DFT results

We ran GFN1-xTB (tight binding) on tetragonal Ga₄InAs₅ in I-4 and found that its bulk modulus B0 is 60 GPa. We ran LDA on B1 aluminium nitride (remark: without LO-TO splitting) and found that its highest Γ-point phonon frequency is 479 1/cm. Experimentally, AlN (F-43m) has a highest zone-centre phonon of 646 cm⁻¹ (film, infrared spectroscopic ellipsometry). We ran HSE06@PBE on tetragonal germanium(IV) oxide in I-4m2 ((100) in-plane biaxial strain of +1%) and found that its calculated smallest direct gap is 5.198 eV. In the lab, unstrained GeO2 (rutile, P42/mnm) shows a band gap of 4.68 eV. When rhombohedral Zn₇Se₂Te₅ in R3m ((0001) in-plane biaxial strain of -1.6%) is calculated with GGA-PBE, the volume per atom is 27.2 Å^3/atom. When monoclinic PdPt₃Ge₂Si₂ in Pm (-1.6% strain applied along the [100] axis) is calculated with r²SCAN, the unit cell dimension a is 5.604 Å, the b is 3.655 Å, the c is 6.112 Å, the D_calc is 11.85 g cm⁻³, the average nearest-neighbor distance is 2.431 Å and the smallest first-neighbour distance of palladium is 2.476 Å. When LiScF4 in R-3m (at 1.5 GPa) is calculated with BLYP, the volume per atom is 11.5 Å^3/atom. When trigonal AlGaAg₂O₄ in P-3m1 is calculated with GGA-PBE, the G_Hill is 52.75 GPa, the VRH-averaged elastic modulus E is 141.2 GPa, the elastic constant C13 is 65.41 GPa, the elastic constant C44 is 18.24 GPa and the νH is 0.338. When monoclinic Sn₄Ge₂Se₃Te₃ in P2/m (under 4 GPa) is calculated with r²SCAN, the unit cell dimension a is 7.257 Å, the b is 4.194 Å, the c is 10.32 Å, the D_calc is 6.555 g cm⁻³, the average nearest-neighbor distance is 2.943 Å and the smallest first-neighbour distance of tellurium is 2.870 Å. We ran PET-OMat-S (machine-learned potential) on hexagonal vanadium(III) nitride in P6₃/mmc (initially NiAs-type) and found that its heat of formation is -1.10 eV atom⁻¹. Experimentally, VN (Fm-3m) has a formation enthalpy of -217 kJ/mol (298 K). When tetragonal Al₃Ta₂ in P4/m is calculated with PW91, the density of electronic states g(E) within roughly 0.2 eV on either side of the Fermi level is 0.446 states/eV per atom. We ran r²SCAN on tetragonal Rh₃Pt₅ in I4/mmm ((001) in-plane biaxial strain of -0.5%) and found that its volume per atom is 14.6 Å^3/atom. When monoclinic InSc₅N₆ in P2/m ((001) in-plane biaxial strain of +2.4%) is calculated with GGA-PBE, the electron effective mass is 0.30 m_0. We ran GGA-PBE on cubic CuAgAu₂ in Fm-3m and found that its volume per atom is 16.7 Å^3/atom. We ran GGA-PBE on rhombohedral Co₁₇PrSm in R3m and found that its heat of formation is -0.05 eV atom⁻¹. We ran PBE+D3 on orthorhombic HgCd₃Se₂Te₂ in Pmm2 ((001) in-plane biaxial strain of -3%) and found that its volume per atom is 31.8 Å^3/atom. When tetragonal HfGeSi₂O₈ in I-4m2 ((110) in-plane biaxial strain of -1%) is calculated with SevenNet-0 (machine-learned potential), the strain energy is 2.053 meV atom⁻¹ and the average in-plane normal stress (+ tensile, − compressive) is -3.196 GPa. We ran vdW-DF-cx on monoclinic SnCuInAg in Pm ((001) in-plane biaxial strain of +2.4%) and found that its density of electronic states g(E) within roughly 0.2 eV on either side of the Fermi level is 0.350 states/eV per atom. When tetragonal Hf₂PbBaO₆ in P4/mmm (strained +2.25% in shear between [110] and [001]) is calculated with PET-OMat-S+D3(BJ) (machine-learned potential), the strain energy is 1.832 meV atom⁻¹ and the shear component of the stress tensor is 1.807 GPa. When hexagonal AlW₃C₂ in P6₃/mmc is calculated with PET-OMat-S (machine-learned potential), the heat of formation is 0.07 eV atom⁻¹. We ran CHGNet 0.3.0 (machine-learned potential) on Li2NbBiO6 in R3 (-1% biaxial strain in the (0001) plane) and found that its strain energy is 0.953 meV atom⁻¹ and its average in-plane normal stress (+ tensile, − compressive) is -1.208 GPa. We ran HSE06@PBE on tetragonal strontium lanthanum gallate in I4mm ((110) in-plane biaxial strain of +0.5%) and found that its calculated bandgap is 5.24 eV. We ran LDA on rhombohedral ZnCd₅Se₆ in R3 (remark: doubtful: it includes the strain energy of another functional's geometry) and found that its heat of formation is -0.52 eV atom⁻¹. When orthorhombic Cu₃Ir in Pmm2 is calculated with MACE-MPA-0 (machine-learned potential), the G_Hill is 55.38 GPa, the VRH-averaged elastic modulus E is 150.4 GPa, the νH is 0.358, the longitudinal sound velocity vl (polycrystalline) is 4.478 km s⁻¹, the transverse elastic wave velocity in the polycrystal is 2.107 km s⁻¹ and the θD^el is 302.3 K. When tetragonal Zr₂HfGeS₈ in P-4m2 is calculated with HSE06, the calculated bandgap is 0.00 eV. When orthorhombic CaSr₃Se₄ in Cmmm is calculated with GGA-PBE, the unit cell dimension a is 8.796 Å, the b is 12.44 Å, the c is 4.398 Å, the D_calc is 4.271 g cm⁻³, the average nearest-neighbor distance is 3.083 Å and the smallest first-neighbour distance of selenium is 3.055 Å. When rhombohedral VHfCN in R3m is calculated with GGA-PBEsol, the density of electronic states g(E) within roughly 0.2 eV on either side of the Fermi level is 0.439 states/eV per atom and the average band velocity magnitude at EF is 4.087 10⁵ m/s. When tetragonal Nb₂PbLi₂O₇ in I4/mmm is calculated with GGA-PBE, the calculated smallest direct gap is 2.239 eV. When cubic EuLi₂ in Fd-3m is calculated with r²SCAN, the density of electronic states g(E) within roughly 0.2 eV on either side of the Fermi level is 0.896 states/eV per atom, the spin polarization near the Fermi level is 57.75 % and the largest local magnetic moment (spin contribution) is 6.738 Bohr magnetons. When rhombohedral LaSb₅O₁₂ in R-3m ((0001) in-plane biaxial strain of +1.2%) is calculated with GGA-PBEsol (remark: doubtful), the electron effective mass is 1.40 m_0. When Ca3SiSe in Imma is calculated with r²SCAN, the distance from Si to its farthest first-shell neighbor is 3.016 Å. When cubic Ta₃HfC₄ in Pm-3m is calculated with GGA-PBE, the bulk modulus B0 is 303 GPa. When monoclinic Ca₃PbO₄ in C2/m is calculated with MACE-MPA-0 (machine-learned potential), the bulk modulus B0 is 98 GPa.